DFT results

* As2In5P3 (I-4m2, no. 119): HSE calculated minimum direct band gap 1.010 eV; vs lab value: As2In5P3 (alloy, F-43m): band gap 0.93 eV (film, 4 K, photoluminescence)
* CTe2Ti2 (Fmmm, no. 69): r²SCAN+rVV10 DOS near EF (about ±0.4 eV) 0.568 states/eV per atom
* Pd2Ni3 (C2/m): SevenNet-l3i5 (machine-learned potential) formation enthalpy 0.03 eV per atom
* dhcp Pd(10-10) (P6_3/mmc, no. 194), 9.5-Å-thick slab: r²SCAN+rVV10 (remark: doubtful: it includes the strain energy of another functional's geometry) surface formation energy 1.94 J/m^2; vs lab value: Pd (fcc, Fm-3m): mean surface energy 2.1 J/m²
* R8 Ge, In_Ge defect (site 2 of 2), 1/32 substitution: r²SCAN DOS near EF (about ±0.4 eV) 0.151 states/eV per atom
* BrMoTe4 (P-1, no. 2), nanosheet, 2L: GGA-PBE E_vac − E_CBM 3.96 eV
* Al4GeO8 (C2/m, no. 12): PBE+D3 (remark: doubtful: it includes the strain energy of another functional's geometry) formation enthalpy -2.68 eV per atom
* L10 NiPt, Au_Pt defect, 1/16 substitution: r²SCAN DOS near EF (about ±0.4 eV) 1.004 states/eV per atom, spin polarization around the Fermi energy -59.09 %, net spin magnetisation per cell 19.73 μ_B, maximum local spin moment 0.914 μ_B
* Hf2Si (I4/mcm, no. 140), V_Si[0] defect, 24-site supercell, μ_Si at the Si-rich limit: MACE-MPA-0 (machine-learned potential) energy of formation 3.55 eV
* Pb3SSe2 (Immm, no. 71), V_Se[0] defect, supercell of 30 atoms: HSE (remark: doubtful) calculated largest gap near EF 0.774 eV, calculated E_gap (HOMO-LUMO) 0.774 eV
* CoNi3Si8 (Pm-3m, no. 221), Ag_Ni defect, 1/6 substitution: PET-OMat-S (machine-learned potential) substitution energy E_sub 3.19 eV
* GeSi3O8 (Pmmm), Cl substituting for O (site 4 of 4), 4.17% Cl: PBE+D3 calculated largest gap near EF 2.745 eV, calculated E_gap (HOMO-LUMO) 0.000 eV
* MoN2W (Pmm2, no. 25), Zr_W defect, 1/8 substitution: r²SCAN DOS near EF (about ±0.4 eV) 0.493 states/eV per atom
* BrIPb (P3m1, no. 156), nanosheet, 1L: rev-vdW-DF2 (remark: doubtful) E_vac − E_CBM 4.01 eV
* Pb4Se3Te (C2/m), (100) surface, 21.4 Å film: HSEsol calculated Eg 0.93 eV
* AlAs3Ga2(100) (Imm2, no. 44), 6.0-Å-thick slab: HSE06@PBE calculated minimum direct band gap 1.368 eV